DFT results

Cu2GaAlO4 (P-3m1, trigonal) was studied in RPBE, where its calculated widest gap near the Fermi level equals 1.402 eV and its calculated gap between filled and empty levels equals 1.402 eV. In the lab, CuAl0.5Ga0.5O2 (alloy, R-3m) shows a band gap of 2.84 eV (optical absorption).